Computed values

At the PBE0 level, Zr₃GeO₈ [I4̄2m] (uniaxial strain ∥ [001]: +1.6%) shows a computed bandgap energy of 6.59 eV.
According to MS1, MoCr4Al [F-43m] has a mean density of states in a window of roughly ±0.2 eV centred on E_F of 0.517 states/eV per atom.
At the r2SCAN level, BaCd₃O₄ [Cmmm] shows a formation energy from the elements of -1.56 eV atom⁻¹.
At the HSE06 level, In₂Sc₃GaN₆ [Pm] shows an average In-site bond length (6 nearest neighbors) of 2.301 Å.
According to PBEsol, Rb₂VBr₅ [I4mm] (uniaxial strain ∥ [001]: -2.4%) has a net spin moment of 0.25 μ_B/atom.
According to MS-PBEl, Co4CuIn5 [P4/mmm] has a net spin moment of 0.34 μ_B/atom.
At the r²SCAN+rVV10 level, ZrSnPt₂Se₈ [P1] shows an atomic volume of 24.0 Å3/atom.
At the r2SCAN level, Sc4VP5 [Immm] shows an atomic volume of 18.1 Å3/atom.
According to PET-OMAD-S+D3(BJ) (machine-learned potential), C₆H₄N₂Se [P2₁/c] (under an applied pressure of 3 GPa) has an atomic volume of 9.7 Å3/atom. In experiments on C6H4N2Se (P21/c) at ambient pressure, the volume is 12.63 Å³/atom (291 K, diffraction).
According to PBEsol+D3(BJ), C₅H₁₀CdN₄O₄S₂ [P2₁2₁2₁] (under an applied pressure of 2 GPa) has an electron effective mass m* of 2.95 m_e.
At the AM05 level, YScAu₂Cd₂ [P4/mmm] ((110) biaxial strain, ε = +3%) shows a mean density of states in a window of roughly ±0.2 eV centred on E_F of 0.528 states/eV per atom.
At the r2SCAN level, InPbTe2 [P4/mmm] (on the lattice of InGeTe2) shows an average nearest-neighbour interatomic distance of 3.052 Å and an average Pb-site bond length (6 nearest neighbors) of 3.053 Å.
At the PET-OMat-S (machine-learned potential) level, Fe₆GaTl [P4/mmm] shows an elastic stiffness constant C44 of 94.81 GPa and a Poisson's ratio (Hill) of 0.299.
According to LDA, calcite-type FeBO3 [R-3c] (+1% uniaxial strain along [0001]) has a net spin moment of 0.00 μ_B/atom.
At the r2SCAN level, V6CrGe [Pm-3] shows an a-axis length of 4.707 Å, a crystallographic density D_x of 6.850 g/cm^3, an average nearest-neighbour interatomic distance of 2.367 Å, a smallest first-neighbour distance of chromium of 2.615 Å and a d_max from Cr to its first coordination shell of 2.615 Å.
According to r2SCAN, anti-Ruddlesden–Popper Ca₄As₂O ((100) biaxial strain, ε = -1.5%) has a hole conductivity effective mass (directional harmonic mean) of 0.397 m_e, a strain energy per atom of 5.203 meV per atom and an average in-plane stress (tensile positive) of -2.406 GPa.
According to PET-OMAD-S (machine-learned potential), Ti₄C₃Sb [R3̄m] has a shear modulus (VRH average) of 98.55 GPa, a VRH-averaged elastic modulus E of 249.2 GPa, an elastic stiffness constant C11 of 318.5 GPa, an elastic stiffness constant C12 of 114.2 GPa, an elastic stiffness constant C13 of 94.75 GPa and an elastic stiffness constant C33 of 340.9 GPa.
According to MACE-MPA-0 (machine-learned potential), TiRuPt2Si5 [P3m1] (-0.75% uniaxial strain along [0001]) has a strain energy per atom of 0.405 meV per atom and a longitudinal stress in uniaxial tension (+) or compression (−) of -1.056 GPa.
At the PBEsol level, LaCuSb [P6₃/mmc] shows a lowest zone-center optical phonon frequency (negative if imaginary) of 48.24 cm^-1.
According to PBEsol, BeZnSe₂ [Pm] (remark: doubtful: it relaxed to a cell whose proportions differ from the given one's by over 8%) has a relative energy E_rel (reference: Cm ordering) of 7.306 meV per atom.
At the r2SCAN level, HfIr₅Al₄ [P4/mmm] (+2.25% strain along [001], no Poisson relaxation) shows a mean density of states in a window of roughly ±0.2 eV centred on E_F of 0.179 states/eV per atom, a strain energy per atom of 8.584 meV per atom and a longitudinal stress in uniaxial tension (+) or compression (−) of 8.431 GPa.
According to HSE06, Mg2PdAu3Zn10 [Cm] has a computed bandgap energy of 0.00 eV.
At the PBEsol level, CaTl₂Bi₂ [Cmcm] shows a crystallographic density D_x of 9.803 g/cm^3, an average nearest-neighbour interatomic distance of 3.290 Å, an a-axis length of 4.626 Å, a lattice parameter b of 27.34 Å, a lattice parameter c of 4.644 Å and a closest interatomic contact involving bismuth of 3.278 Å.
According to PBEsol, AmO2 [P42/mnm] has a net spin moment of 1.67 μ_B/atom.
At the OFR2 level, RuNi3Cu4 [Cmm2] (+3.38% shear strain between [010] and [100]) shows a mean density of states in a window of roughly ±0.2 eV centred on E_F of 1.098 states/eV per atom, an electron spin polarization in an energy window around E_F of -33.30 % and a maximum local spin moment of 0.382 μB.
According to rVV10, TiCr₂S₆ [C2/m] (uniaxial strain ∥ [010]: -1.5%) has a net spin moment of 0.48 μ_B/atom.
According to r2SCAN, Fe5Si [P-3m1] has a mean density of states in a window of roughly ±0.2 eV centred on E_F of 0.638 states/eV per atom, an electron spin polarization in an energy window around E_F of -45.94 % and a maximum local spin moment of 2.671 μB.
At the HSE06 level, Rb4CuAu3O8 [Cm] (at 2 GPa) shows an a-axis length of 8.838 Å, a lattice parameter b of 11.70 Å, a lattice parameter c of 6.529 Å, a crystallographic density D_x of 5.878 g/cm^3, an average nearest-neighbour interatomic distance of 2.131 Å and a smallest first-neighbour distance of rubidium of 2.747 Å.
At the PBEsol level, fergusonite LuTaO₄ [C2/c] ((100) biaxial strain, ε = -1%) shows a computed E_g^dir of 3.964 eV.
According to vdW-DF2, Ti₃Mo₄ [I4/mmm] has an atomic volume of 17.0 Å3/atom.
According to PBEsol, TaMnGa [I4mm] has an elastic stiffness constant C12 of 102.7 GPa, an elastic stiffness constant C13 of 186.2 GPa, an elastic stiffness constant C33 of 236.6 GPa, an elastic stiffness constant C44 of 78.78 GPa, a maximum local spin moment of 0.576 μB and a Poisson's ratio (Hill) of 0.369.
At the mBEEF level, CuPt2AgAl4 [Pmmm] shows a computed bandgap energy of 0.00 eV.